{"formula": "Fe₉Ge", "sg": "#12", "case": "[001] axis strained uniaxially by +2.4%", "xc": "PBEsol", "average volume per atom [Å³ per atom]": 11.3}
{"formula": "Cd₄SnTe₅", "sg": "#166", "xc": "SevenNet-l3i5 (machine-learned potential)", "average volume per atom [Å³ per atom]": 29.6}
{"formula": "Ga₂AsTe", "sg": "#194", "xc": "r²SCAN", "average volume per atom [Å³ per atom]": 21.8}
{"formula": "C5H9NO3S", "sg": "P1", "case": "at 4.5 GPa", "xc": "PET-OMat-S+D3(BJ) (machine-learned potential)", "average volume per atom [Å³ per atom]": 7.6, "measured": "C5H9NO3S (P1) at ambient pressure: volume = 9.70 Å³/atom (298 K, diffraction)"}
{"formula": "Zn₂InSb₂", "sg": "#139", "case": "biaxially strained by +2.4% in the (110) plane", "xc": "vdW-DF3-opt1", "average volume per atom [Å³ per atom]": 24.6}
{"formula": "KLuTe₂", "sg": "#166", "xc": "vdW-DF-cx+U", "average volume per atom [Å³ per atom]": 33.5}
{"formula": "SrCaN₄", "sg": "#5", "case": "under 6 GPa pressure", "xc": "PET-OMAD-S (machine-learned potential)", "average volume per atom [Å³ per atom]": 12.7}
{"formula": "In₄NPAs₂", "sg": "#115", "xc": "SCAN", "average volume per atom [Å³ per atom]": 23.8}